crystal, space group, system, theory, remark, result, measured
TiVMo2N4, "P-6m2, hexagonal", +0.75% [11-20]/[0001] shear strain, PBEsol, -, "near-Fermi-level density of states (DOS, window half-width ≈ 0.4 eV) 0.377 states/eV per atom; energy relative to the unstrained structure 0.345 meV atom⁻¹; shear component of the stress tensor 1.570 GPa", -
Al2SbAs, "P3m1, trigonal", -, PET-OMat-S (machine-learned potential), -, elastic constant C44 27.20 GPa; VRH Poisson's ratio 0.263; Vickers hardness predicted by an empirical model 4.834 GPa; longitudinal wave velocity of the polycrystalline aggregate 5.060 km s⁻¹; isotropic aggregate V_S 2.871 km s⁻¹; elastic-constant Debye temperature T_D 317.6 K, -
RuNi, "P4/mmm, tetragonal", +3% [100] uniaxial strain, r2SCAN, -, "near-Fermi-level density of states (DOS, window half-width ≈ 0.2 eV) 1.222 states/eV per atom; mean Fermi speed 4.163 10⁵ m/s; energy relative to the unstrained structure 7.590 meV atom⁻¹; uniaxial stress (+ tensile, − compressive) 6.335 GPa", -
SiGe5N8, Pm, -, PBE, -, "cell parameter a 8.034 angstrom; cell length b 3.078 angstrom; c-axis lattice parameter 8.049 angstrom; mass per unit volume 4.843 g cm⁻³; mean nearest-neighbor separation 1.819 angstrom; ∠(a, c) of the conventional cell 119.9 °", -
Y2Sc3N5, "C2/m, monoclinic", "+1.5% (001) biaxial strain, out-of-plane dimension fixed", MACE-MPA-0+D3(BJ) (machine-learned potential), -, energy relative to the unstrained structure 8.333 meV atom⁻¹; average in-plane stress (tensile positive) 6.850 GPa, -
Pb6SeTe5, "P-3m1, trigonal", +1% [11-20] uniaxial strain, r2SCAN, -, CBM effective mass 0.18 m_e, -
Pb2MgSe2Te, "P-3m1, trigonal", +2.4% [0001] uniaxial strain, r2SCAN, without LO-TO splitting, maximum zone-center phonon frequency (no LO-TO splitting) 215 cm-1, -
BaMgSe2, "R-3m, rhombohedral", at p = 2 GPa, MACE-MPA-0 (machine-learned potential), -, cell volume per atom 27.3 Å^3/atom, -
TaVSe5, "Pm, monoclinic", -, LDA, -, first-shell ⟨d⟩ at the Se site 2.548 angstrom, -
Ga5AlN6, "P3m1, trigonal", -0.5% isotropic strain within the (0001) plane, HSE06@PBE, -, computed band-gap energy 3.49 eV, -
Pt3S3Te2Se, -, 2D sheet, PBE, doubtful, electron affinity (EA) 3.87 eV, -
AgSn2, "I4/mmm, tetragonal", -, TPSS, -, "near-Fermi-level density of states (DOS, window half-width ≈ 0.2 eV) 0.395 states/eV per atom; mean Fermi speed 9.783 10⁵ m/s", -
plumbous iodide, -, 2D sheet, PBEsol, -, computed minimum direct band gap 2.823 eV, -
red copper oxide, "Pn-3m, cubic", -1.5% [111] uniaxial strain, PBEsol, -, min. optical phonon freq. at Γ (imag. as negative) 60.65 cm-1, -
Pt3ZnO6, Cmmm, +1% uniaxial strain along [100], r2SCAN, -, cell parameter a 7.197 angstrom; cell length b 9.925 angstrom; c-axis lattice parameter 3.176 angstrom; mass per unit volume 10.93 g cm⁻³; mean nearest-neighbor separation 2.020 angstrom; shortest center-to-vertex distance in the O coordination polyhedron 1.973 angstrom, -
GeSi3, "C2/m, monoclinic", +0.75% [100] uniaxial strain, MACE-MPA-0 (machine-learned potential), -, "energy relative to the unstrained structure 0.518 meV atom⁻¹; uniaxial stress (+ tensile, − compressive) 1.054 GPa", -
HgHF, "F-43m, cubic", -, PBE+rVV10L, without LO-TO splitting, maximum zone-center phonon frequency (no LO-TO splitting) 228 cm-1, -
lead zirconate titanate 50/50, "Amm2, orthorhombic", -, mBJ, doubtful, CBM effective mass 1.20 m_e, -
Ti3Fe4Al4, Immm, -, PBE, -, cell parameter a 4.102 angstrom; cell length b 5.692 angstrom; c-axis lattice parameter 13.28 angstrom, -
simple cubic arsenic, -, -, PBE+D3, -, VRH Poisson's ratio 0.279; longitudinal wave velocity of the polycrystalline aggregate 4.710 km s⁻¹; isotropic aggregate V_S 2.607 km s⁻¹; elastic-constant Debye temperature T_D 317.6 K, "As (phase not stated): Debye temperature = 282 K (calorimetric, near 0 K, from T^3 law)"
BiGe2SbTe5, "P3m1, trigonal", -, PBE, -, CBM effective mass 0.10 m_e, -
Ce2RuFeSi2, "P-4m2, tetragonal", -, PET-OMat-S (machine-learned potential), -, elastic constant C44 12.71 GPa, -
Ga2NP, "P3m1, trigonal", -, LDA, -, min. optical phonon freq. at Γ (imag. as negative) 88.63 cm-1, -
ZrVC2, "C2/m, monoclinic", -, r2SCAN+rVV10, doubtful: it includes the strain energy of another functional's geometry, E_f -0.67 eV per atom, -
WSe3, P6/mmm, -, PBEsol, -, "near-Fermi-level density of states (DOS, window half-width ≈ 0.4 eV) 0.749 states/eV per atom", -
Fe2CoNi5, "Pmmm, orthorhombic", -, SevenNet-0 (machine-learned potential), -, min. optical phonon freq. at Γ (imag. as negative) 127.0 cm-1, -
GeSiC2, "P63mc, hexagonal", -, GLLB-SC, -, hole conductivity effective mass (directional harmonic mean) 0.579 m_e, -
lanthanum aluminium oxide, "P3m1, trigonal", -, PBE+D3(BJ), without LO-TO splitting, maximum zone-center phonon frequency (no LO-TO splitting) 718 cm-1, -
β-brass (CuZn), "Pm-3m, cubic", -, rSCAN, -, cell volume per atom 12.5 Å^3/atom, volume = 12.77 Å³/atom (diffraction)
Bi2Sb2SeTe5, Cm, "+4.5% uniaxial strain along [010], other dimensions held", HSE06@PBE, doubtful: the gap is so narrow that the bands may be crossed or inverted, computed minimum direct band gap 0.132 eV, -
TlAl2CSb, "P4mm, tetragonal", -, PBE, doubtful: it includes the strain energy of another functional's geometry, E_f 0.28 eV per atom, -
SiGe7, "P3m1, trigonal", -, r2SCAN, doubtful: it includes the strain energy of another functional's geometry, E_f 0.02 eV per atom, -